Computed values

crystal	symmetry	case	expt.	functional	remark	result
Ba₃Ru₂O₇	I4/mmm, No. 139	-	-	SevenNet-0 (machine-learned potential)	-	bulk modulus B 98 GPa
YCoC₂	Amm2, No. 38	-	a = 3.54, b = 4.52, c = 6.03 Å (on the paper's own axes)	PBE	-	unit cell dimension a 3.581 Å; unit-cell edge length b 4.506 Å; cell length c 5.978 Å; density ρ 5.918 g/cm3; mean distance to the closest neighbouring atom 1.833 Å
B2 ruthenium aluminide	-	-1.2% biaxial strain in the (001) plane	-	PBE	-	average DOS within approximately ±0.2 eV of the Fermi level 0.780 states/eV per atom; ⟨vF⟩ 5.602 10⁵ m/s; E_strained − E_unstrained 4.003 meV/atom; average in-plane normal stress (+ tensile, − compressive) -4.059 GPa
Pt4Zn3Sn3	P2/m	on the lattice of Pt4Zn3Ge3	-	PBE	-	average DOS within approximately ±0.2 eV of the Fermi level 0.242 states/eV per atom
InGaN₂	P3m1, No. 156	-	-	PBE	-	average volume per atom 13.8 Å³/atom
GaAlSb₂	C2/m, No. 12	-	-	r²SCAN	-	unit cell dimension a 6.577 Å; unit-cell edge length b 5.008 Å; cell length c 6.506 Å; density ρ 6.093 g/cm3; mean distance to the closest neighbouring atom 2.825 Å; conventional unit cell angle β 120.1 deg
sodium lanthanum oxide	R3̄m, No. 166	-	-	PBEsol	-	average volume per atom 15.9 Å³/atom
ZnTlGaO4	R3m	-	-	PBEsol	-	electron effective mass m* 0.12 mₑ
Au₂CuSn₃	P6₃/mmc, No. 194	-1.5% biaxial strain in the (0001) plane	-	PBEsol	-	average DOS within approximately ±0.4 eV of the Fermi level 0.336 states/eV per atom; E_strained − E_unstrained 5.325 meV/atom; average in-plane normal stress (+ tensile, − compressive) -2.547 GPa
Ta₅W₃	Im3̄m, No. 229	-	-	PET-OMat-S (machine-learned potential)	-	Hill shear modulus 49.92 GPa; Young's modulus E in the Hill approximation 139.2 GPa; second-order elastic constant C11 297.8 GPa; second-order elastic constant C12 180.7 GPa; second-order elastic constant C44 44.86 GPa
In3GaN3As	Pm	-	-	LDA	-	average volume per atom 16.7 Å³/atom
SnPb	Fm3̄m, No. 225	-	-	PBE	-	average volume per atom 31.7 Å³/atom
SrSm3Mn4O12	Pm	-	-	PBE+U	-	unit cell dimension a 5.451 Å; unit-cell edge length b 7.730 Å; cell length c 5.667 Å; conventional unit cell angle β 90.90 deg
Zr₂Mo₃Co	P6₃/mmc, No. 194	-	-	PBE	-	largest local magnetic moment (spin contribution) 0.000 μ_B
Nb₃CP₂	R32, No. 155	-	-	PBEsol	-	E_form -0.62 eV per atom
Cs₃HBr₂	P6̄m2, No. 187	-	-	PET-MAD-S 1.6 (machine-learned potential)	-	softest optical mode frequency at q = 0 (negative if unstable) 24.05 cm⁻¹
GeHgSTe	P4/mmm	-	-	PBEsol	-	average DOS within approximately ±0.2 eV of the Fermi level 0.259 states/eV per atom; ⟨vF⟩ 7.168 10⁵ m/s
MoSiC₂	R3m, No. 160	+2.4% biaxial strain in the (10-10) plane	-	PET-MAD-S 1.6 (machine-learned potential)	-	E_strained − E_unstrained 16.37 meV/atom; average in-plane normal stress (+ tensile, − compressive) 9.555 GPa
Na₂AuAlCl₆	P4/mmm, No. 123	-	-	PBEsol	doubtful	average DOS within approximately ±0.2 eV of the Fermi level 0.061 states/eV per atom
YAl₂BN₄	Cm, No. 8	at 6 GPa	-	PBEsol	-	theoretical lowest direct bandgap 1.925 eV
B4 magnesium selenide	-	-	-	CHGNet 0.3.0 (machine-learned potential)	-	average volume per atom 27.2 Å³/atom
molybdenum disulfide	-	two-dimensional crystal	-	HSE06@PBE	-	theoretical lowest direct bandgap 2.173 eV
AlB₇P₈	Imm2, No. 44	-	-	PBE+D3(BJ)	-	theoretical VBM–CBM gap 0.50 eV
Ga₃AlN₄	P3m1, No. 156	+0.8% uniaxial strain along [0001]	Al0.25Ga0.75N (alloy, amorphous): optical gap = 4.1 eV (film, from transmission cutoff near 300 nm, UV-visible transmission)	PBE0@PBE	-	theoretical VBM–CBM gap 4.24 eV
tausonite (strontium titanate)	-	-1% biaxial strain in the (001) plane	unstrained SrTiO3 (Pm-3m): band gap = 3.2 eV (298 K)	GW (G₀W₀@LDA)	-	theoretical VBM–CBM gap 3.47 eV
alpha-sodium manganese dioxide	-	-	ordered moment = 2.92 μB (for Mn, neutron powder diffraction)	PBEsol	doubtful	direction-averaged hole mass mh (harmonic mean) 3.372 mₑ; largest local magnetic moment (spin contribution) 3.084 μ_B
InAl₃O₆	Cm, No. 8	-	-	PBEsol	-	electron effective mass m* 0.33 mₑ
Föppl-structure lithium peroxide	-	+0.75% biaxial strain in the (0001) plane	unstrained LiO (P63/mmc): volume = 8.47 Å³/atom (diffraction)	r²SCAN	-	average volume per atom 8.3 Å³/atom
Ge2InSb3Te4Se4	Cm	-	-	PBE	-	average DOS within approximately ±0.4 eV of the Fermi level 0.284 states/eV per atom
TiWO₅	Pmn2₁, No. 31	+1% biaxial strain in the (010) plane	-	PBEsol	-	unit cell dimension a 3.812 Å; unit-cell edge length b 3.834 Å; cell length c 12.64 Å; density ρ 5.604 g/cm3; mean distance to the closest neighbouring atom 1.810 Å; distance from tungsten to the closest atom in its first coordination shell 1.769 Å
BaAlSiH	P3m1, No. 156	-	-	PBE	-	average volume per atom 21.3 Å³/atom
NiFe	C2/m, No. 12	-	-	PBE	-	distance from nickel to the closest atom in its first coordination shell 2.460 Å; longest center-to-vertex distance in the Ni coordination polyhedron 2.586 Å